DFT results

crystal  space group  case  functional  remark  result  measured
Föppl-structure LiO  -  -  DFT-HSE06  -  calculated widest gap near the Fermi level 4.681 eV; calculated gap between filled and empty levels 4.681 eV  optical gap = 3.0 eV (powder, 295 K, UV/Vis diffuse reflectance)
LaFAt2  No. 160  Cl replacing At (Cl_At) (site 1 of 2), 1 in every 14 substituted  DD-r2SCANH  -  calculated widest gap near the Fermi level 3.869 eV; calculated gap between filled and empty levels 3.869 eV  -
Ga7AlP2As6  No. 160  Fe replacing Ga (Fe_Ga) (site 6 of 7), 1 in every 21 substituted  DFT-HSE06  doubtful: the moment doesn't fit the electron count, so bands are partly filled on this k-mesh  calculated widest gap near the Fermi level 0.688 eV; calculated gap between filled and empty levels 0.000 eV; net spin moment of the cell 4 μB; largest spin moment on one atom 3.586 μB  -
fluorite-type PtSn2  -  -  vdW-DF-C09  -  density of states within about 0.4 eV of the Fermi level 0.360 states/eV per atom  -
SrHfO3  No. 63  Ir replacing Sr (Ir_Sr) (4-fold site), 1 in every 8 substituted  DFT-HSE06  doubtful: two programs disagree under PBEsol  largest spin moment on one atom 2.110 μB  -
KBr3  No. 2  -  SevenNet-l3i5 (machine-learned potential)  -  energy of formation -1.02 eV/atom  -
Zr4C2O  No. 12  -  mBEEF  -  density of states within about 0.2 eV of the Fermi level 0.340 states/eV per atom  -
VCoPtPd  No. 119  Rh replacing Co (Rh_Co), 1 in every 8 substituted  PET-OMat-S (machine-learned potential)  -  substitution energy -0.35 eV  -
TiV5Sb2  No. 115  Si replacing Sb (Si_Sb), 1 in every 8 substituted  DFT-HSE06  -  density of states within about 0.4 eV of the Fermi level 0.685 states/eV per atom  -
Sc3Zr2N4  No. 166  -  DFT-r2SCAN  -  calculated band gap 0.00 eV  -
Ga4SiO8  No. 12  (110) facet, thickness t = 8.5 Å  DFT-r2SCAN  -  electron affinity 4.86 eV  -
Cd3Zn2S2Te3  No. 44  -  DFT-HSE06  -  calculated smallest direct gap 1.510 eV  -
Pb2SnS2Se  No. 164  -  DFT-PBEsol  -  energy of formation -0.52 eV/atom  -
wolframite-type GaTaO4  -  (001) facet, thickness t = 5.0 Å  DFT-HSE06  -  electron affinity 3.51 eV  -
VRh6Al  No. 123  neutral H interstitial defect (H_i), 32 atoms per supercell, pure elements as reference  rMS-RPBEl  doubtful: it includes the strain energy of another functional's geometry  defect formation energy 0.20 eV  -
TaTiSi  No. 127  -  DFT-r2SCAN  -  density of states within about 0.4 eV of the Fermi level 0.575 states/eV per atom; shear modulus (Hill average) 133.5 GPa; Young's modulus (Hill average) 323.9 GPa; elastic constant C11 335.7 GPa; elastic constant C12 132.4 GPa; elastic constant C13 102.4 GPa  -